At the vdW-DF-cx level, delafossite ScCuO₂ in #166 shows an elastic constant C33 of 391.6 GPa, an elastic constant C44 of 18.01 GPa, a Poisson's ratio (Hill average) of 0.357, a longitudinal speed of sound in a polycrystal of 6.696 km/s, a transverse speed of sound in a polycrystal of 3.155 km/s and an elastic Debye temperature of 453.0 K.
At the PBEsol level, Ba5 C6 Y1 in #12 (pressure: 2 GPa) shows a density of states within about 0.4 eV of the Fermi level of 1.104 states/eV per atom.
At the HSE12s level, Sr2RuAlO6 in Fm-3m (remark: not the ground state) shows a largest spin moment on one atom of 2.170 μB.
According to PBEsol, Ag1 As1 Ba1 Sr1 in #216 has an extinction coefficient at 193 nm of 1.658 and a birefringence (extraordinary less ordinary index) of 0.000.
At the HSE06 level, Al8 Co1 in #139 (remark: doubtful: the cell is unstable against strain in DFT) shows an elastic constant C11 of 74.61 GPa, an elastic constant C12 of 157.1 GPa, an elastic constant C13 of 75.50 GPa, an elastic constant C33 of 167.0 GPa and an elastic constant C44 of 14.18 GPa.
At the PET-MAD-S 1.6 (machine-learned potential) level, 4H-ZnS (under biaxial strain of +1% in the (112̄0) plane) shows an energy relative to the unstrained cell of 1.714 meV/atom and a mean in-plane stress, positive in tension of 1.371 GPa.
According to HSE06, Ga4 Ge1 Sb2 Te1 in #42 (Fmm2-type ordering) (remark: doubtful: it includes the strain energy of another functional's geometry) has an energy relative to the I-42m order of 11.59 meV/atom.
According to r2SCAN+D3(BJ), C6N6O3 in P21 (+0.75% biaxial strain in the (001) plane) has a lattice constant a of 5.968 Å, a lattice constant b of 7.565 Å, a lattice constant c of 9.035 Å, a density of 1.746 g/cm³, a mean distance to the nearest neighbour of 1.257 Å and a shortest distance from O to its first shell of neighbours of 1.192 Å. Measurements on C6N6O3 (P21) find a = 6.093, b = 7.504, c = 9.297 Å (293 K, on the paper's own axes).
According to PBEsol+D3(BJ)+SOC, Ge1 S1 in #74 (pressure: 1.5 GPa) has a density of states within about 0.2 eV of the Fermi level of 0.045 states/eV per atom.
According to PBEsol, MnRu2PtNi4 in P4/mmm has a density of 11.96 g/cm³, a mean distance to the nearest neighbour of 2.544 Å, a lattice constant a of 3.649 Å, a lattice constant c of 7.166 Å and a mean distance from the Ru site to its 12 nearest neighbours of 2.565 Å.
At the r²SCAN level, Hf2MnFe3 in R-3m shows a net moment of 1.2 μB per atom.
According to r2SCAN+D3(BJ), Br5 Lu2 in #11 (+3% [010] uniaxial strain) (remark: doubtful: the average over energy may be far from the value at the Fermi level itself, and can even change the other way) has a density of states within about 0.4 eV of the Fermi level of 0.369 states/eV per atom.
According to r²SCAN, N1 Sc2 Ti6 in #225 (+3% [001] uniaxial strain, lateral dimensions fixed) has a density of states within about 0.2 eV of the Fermi level of 1.349 states/eV per atom, an energy relative to the unstrained cell of 5.197 meV/atom and a uniaxial stress, positive in tension of 3.011 GPa.
At the r²SCAN level, In5GaSb5As in P3m1 (+1.5% biaxial strain in the (0001) plane, other dimensions held) shows a mean distance to the nearest neighbour of 2.769 Å, a shortest distance from As to its first shell of neighbours of 2.661 Å and a longest distance from As to its first shell of neighbours of 2.768 Å.
According to OFR2, Ag8 Si1 in #139 (remark: doubtful: it includes the strain energy of another functional's geometry) has an energy of formation of 0.1 eV per atom.
According to r²SCAN, Pd2 Si2 Ti1 Zr1 in #115 (P4̄m2-type order, 100% pairs of dissimilar atoms) has a lattice constant a of 4.218 Å, a lattice constant c of 5.970 Å, a density of 6.380 g/cm³ and a mean distance to the nearest neighbour of 2.570 Å.
According to PBEsol, As3 Sb1 Te6 in #11 (under biaxial strain of +2.4% in the (001) plane) (remark: doubtful: it relaxed to a cell whose proportions differ from the given one's by over 8%) has a volume of 30 Å³ per atom.
At the TASK level, Bi1 Nb1 O4 in #36 (under biaxial strain of +0.75% in the (001) plane) shows a theoretical band gap of 3.2 eV. Experimentally, unstrained Bi1 Nb1 O4 (Pnna) has a band gap of 3.08 eV (powder, diffuse reflectance).
According to HISS, Co3 V1 in #194 (under biaxial strain of -1% in the (101̄0) plane) has a density of states within about 0.4 eV of the Fermi level of 0.274 states/eV per atom.
At the r2SCAN+SOC level, Pt4 Si3 Sr2 Ta1 in #115 shows a density of states within about 0.2 eV of the Fermi level of 0.535 states/eV per atom.
According to MS-PBEl, Cu4 K1 S3 in #123 (under biaxial strain of +1% in the (001) plane) has a density of states within about 0.2 eV of the Fermi level of 0.509 states/eV per atom.
According to SevenNet-l3i5 (machine-learned potential), SrScNi2Ga2 in P-3m1 (remark: without LO-TO splitting) has a top optical phonon of 220 cm⁻¹.
At the DD-r2SCANH level, Ca3 O6 Sc2 in #139 (using the Ca₃Al₂O₆ cell parameters) shows a theoretical smallest direct gap of 5.637 eV.
According to PET-MAD-S 1.6 (machine-learned potential), Co2 Si3 Ti1 Zr2 in #36 (under biaxial strain of +1% in the (001) plane) has an energy relative to the unstrained cell of 2.746 meV/atom and a mean in-plane stress, positive in tension of 2.920 GPa.